DFT results

compound  space group  system  functional  remark  net magnetic moment [μB/atom]  measured
FeNiSeTe  P-6m2  4 + 4 superlattice  RPBE  -  0.6  -
Bi2MnTe4  -  sheet, double layer, interlayer rotation 180°, Te at the Bi top site  PBE+D3(BJ)  -  0.7  -
tulameenite (CuPt2Fe)  -  -  DFT (r2SCAN)  not the ground state  1.1  -
CoCl2  -  sheet, bilayer, 0° twist, Cl atop Co  rev-vdW-DF2  -  1.0  -
Co4WTi  No. 216  -  DFT (r2SCAN)  -  1.1  -
CoRhCrMn  No. 129  (1,1) superlattice  DFT (LDA)  -  1.7  -
Fe2Co2N  P4/mmm  -  DFT (PBE)  -  1.6  -
MnZnSe2  No. 156  -  DFT (PBE)  -  1.2  -
CoRh  P4/mmm  3 + 3 superlattice  DFT (PBE)  -  0.9  -
NiPtCoFe  No. 47  -  revTPSS  -  1.4  NiPtCoFe (alloy, Fm-3m): saturation moment per atom 1.452 μB (50 K, isothermal magnetization)
CuNi2Pt  No. 156  -  DFT (PBEsol)  -  0.3  -
FeMnC2O6  No. 148  (1,1) superlattice  DFT (PBEsol)  not the ground state  0.9  -
VAlSe2S2  No. 10  (2,2) superlattice  DFT (LDA)  -  0.0  -
CoCuAl  P3m1  -  SCAN  -  0.5  -
VHfO4  No. 113  (2,2) superlattice  DFT (PBE)  -  0.2  -
V2SSeTe2  P3m1  -  PBE+D3(BJ)  -  0.3  -